{"compound": "Ni2LiSi", "space_group": "#225", "system": "keeping the LiCu2Si lattice", "method": "DFT-PBEsol", "DOS within ~0.2 eV of EF [states/eV per atom]": 0.643, "average electron speed at the Fermi level [10⁵ m/s]": 4.798, "maximum local spin moment [μ_B]": 0.000}
{"compound": "HfTaC2", "space_group": "#123", "observed": "HfTaC2 (alloy, Fm-3m): Young's modulus 549 GPa (95.7% dense)", "method": "DFT-PBEsol", "DOS within ~0.2 eV of EF [states/eV per atom]": 0.267, "average electron speed at the Fermi level [10⁵ m/s]": 7.985, "shear modulus (VRH average) [GPa]": 215.3, "modulus of elasticity (Hill average) [GPa]": 520.2, "stiffness matrix element C11 [GPa]": 566.2, "stiffness matrix element C12 [GPa]": 197.8}
{"compound": "rocksalt ScS", "method": "DFT (LDA)", "DOS within ~0.2 eV of EF [states/eV per atom]": 0.492, "average electron speed at the Fermi level [10⁵ m/s]": 7.652, "isotropically averaged Drude plasma energy [eV]": 6.886, "directionally averaged resistivity–mean free path product [10⁻¹⁶ Ω m²]": 8.353}
{"compound": "InB2P2As", "space_group": "#156", "method": "revPBE+D3(BJ)", "DOS within ~0.2 eV of EF [states/eV per atom]": 0.252}
{"compound": "Ga2Au", "space_group": "#225", "system": "under biaxial strain of +3% in the (001) plane", "method": "DFT-PBEsol", "DOS within ~0.2 eV of EF [states/eV per atom]": 0.318, "average electron speed at the Fermi level [10⁵ m/s]": 10.94, "isotropically averaged Drude plasma energy [eV]": 7.680, "basal-plane Drude plasma energy ħω_p [eV]": 7.951, "unscreened plasma frequency along c [eV]": 7.108, "directionally averaged resistivity–mean free path product [10⁻¹⁶ Ω m²]": 10.24}
{"compound": "B19 MoIr", "space_group": "Pmma", "method": "PW91", "DOS within ~0.2 eV of EF [states/eV per atom]": 0.673, "average electron speed at the Fermi level [10⁵ m/s]": 5.773}
{"compound": "MoVTaP3", "space_group": "#156", "system": "keeping the TaNbMoP3 lattice", "method": "DFT (r2SCAN)", "DOS within ~0.2 eV of EF [states/eV per atom]": 0.435, "isotropically averaged Drude plasma energy [eV]": 3.086, "basal-plane Drude plasma energy ħω_p [eV]": 3.197, "unscreened plasma frequency along c [eV]": 2.851, "directionally averaged resistivity–mean free path product [10⁻¹⁶ Ω m²]": 19.47, "basal-plane ρλ [10⁻¹⁶ Ω m²]": 17.08}
{"compound": "CuMo", "space_group": "#123", "system": "keeping the AuCu lattice", "method": "r2SCAN+SOC", "DOS within ~0.2 eV of EF [states/eV per atom]": 0.631, "average electron speed at the Fermi level [10⁵ m/s]": 5.581}
{"compound": "bct In", "observed": "plasma energy 10.9 eV (unrestricted Drude plus two-Lorentz fit)", "method": "PW91", "DOS within ~0.2 eV of EF [states/eV per atom]": 0.464, "average electron speed at the Fermi level [10⁵ m/s]": 14.31, "isotropically averaged Drude plasma energy [eV]": 9.958, "basal-plane Drude plasma energy ħω_p [eV]": 10.02, "unscreened plasma frequency along c [eV]": 9.827, "directionally averaged resistivity–mean free path product [10⁻¹⁶ Ω m²]": 7.660}
{"compound": "D022 Al3Nb", "space_group": "#139", "method": "DFT-PBE", "DOS within ~0.2 eV of EF [states/eV per atom]": 0.132}
{"compound": "VNbB", "space_group": "#156", "method": "AM05", "DOS within ~0.2 eV of EF [states/eV per atom]": 0.784, "average electron speed at the Fermi level [10⁵ m/s]": 3.208}
{"compound": "Li3Ga2", "space_group": "R-3m", "method": "optB86b-vdW", "DOS within ~0.2 eV of EF [states/eV per atom]": 0.186}